compound  space group  observed  theory  volume [A^3/atom]
B2 PdCu  Pm-3m  volume = 13.34 Å³/atom (diffraction)  optB86b-vdW  13.3